| crystal | symmetry | case | functional | atomic volume [A^3/atom] | observed |
|---|---|---|---|---|---|
| BAlN2 | P-4m2 | - | PBEsol | 8.1 | - |
| D022-TiGa3 | - | - | optB88-vdW | 16.2 | volume 15.67 Å³/atom (diffraction) |
| rock-salt RbCl | - | - | PET-OMAD-S (machine-learned potential) | 35.0 | volume 35.63 Å³/atom (diffraction) |
| Ti2AlC MAX phase | P63/mmc | - | PBEsol | 13.6 | - |
| RuO2 | P42/mnm | - | GFN1-xTB (tight binding) | 10.6 | volume 10.45 Å³/atom (diffraction) |
| periclase (MgO) | - | - | PBE | 9.6 | volume 9.34 Å³/atom (296 K, diffraction) |
| wurtzite ZnS | P63mc | at 10 GPa | LDA | 16.8 | ZnS (P63mc) at ambient pressure: volume 19.81 Å³/atom (diffraction) |
| rock-salt ScS | Fm-3m | uniaxial [001] strain of +0.8% | r²SCAN | 17.8 | unstrained ScS (Fm-3m): volume 17.23 Å³/atom (diffraction) |
| PbAl2C2 | P-3m1 | - | LAK | 14.6 | - |
| hexagonal Li3P | P63/mmc | -1% biaxial strain in the (0001) plane | PBEsol+D3 | 13.7 | unstrained Li3P (P63/mmc): volume 14.63 Å³/atom (167 K, diffraction) |
| RuCuAl | F-43m | - | LDA | 14.3 | - |
| L12 MgAg3 | Pm-3m | -2.4% biaxial strain in the (001) plane | WC | 17.1 | unstrained MgAg3 (Pm-3m): volume 17.34 Å³/atom (diffraction) |
| B1 PbS | - | - | PBEsol | 25.7 | volume 26.06 Å³/atom (250 K, diffraction) |
| B2 YZn | - | - | PBEsol | 21.8 | volume 22.56 Å³/atom (diffraction) |
| AlBPSb | P3m1 | - | LAK | 20.0 | - |
| TaVN2 | P-6m2 | - | rVV10 | 10.1 | - |
| Al | Fm-3m | - | EAM (force field) | 16.6 | volume 16.41 Å³/atom (diffraction) |
| TaWN2 | P-6m2 | - | PBE | 10.7 | - |
| CuInSe2 | R-3m | - | PBEsol | 26.1 | CuInSe2 (I-42d): volume 24.26 Å³/atom (diffraction) |
| C | Fd-3m | - | PBE | 5.7 | volume 5.67 Å³/atom (diffraction) |
| ScGaAl2N4 | P4mm | - | PBEsol | 9.4 | - |
| Ti2InB | P63/mmc | - | MACE-MPA-0 (machine-learned potential) | 16.0 | - |
| ordered Ga0.5Al0.5P | P-4m2 | - | PBEsol | 20.3 | - |
| LiMg2P2 | I4/mmm | - | MACE-MPA-0 (machine-learned potential) | 19.0 | - |
| MoGeSi | P4/nmm | - | PET-OMat-S (machine-learned potential) | 14.5 | - |
| MoTiC2 | R-3m | - | r²SCAN | 10.2 | - |
| In | I4/mmm | uniaxial [100] strain of -2.4% | MACE-MPA-0 (machine-learned potential) | 27.1 | unstrained In (I4/mmm): volume 26.14 Å³/atom (diffraction) |
| rhombohedral Al4C3 | - | under an applied pressure of 15 GPa | PET-OMAD-S (machine-learned potential) | 10.6 | Al4C3 (R-3m) at ambient pressure: volume 11.42 Å³/atom (diffraction) |
| CaMg2N2 | P-3m1 | -1.6% isotropic strain within the (0001) plane | PBEsol | 12.7 | - |
| zinc-blende ZnTe | - | +1% isotropic strain within the (111) plane | RPBE | 31.2 | unstrained ZnTe (F-43m): volume 28.08 Å³/atom (diffraction) |
| Mg8PbSi3 | Pm-3m | - | PBEsol | 22.3 | - |
| 2H-SiC | P63mc | +1% isotropic strain within the (0001) plane | EDIP (force field) | 10.5 | unstrained SiC (P63mc): volume 10.34 Å³/atom (diffraction) |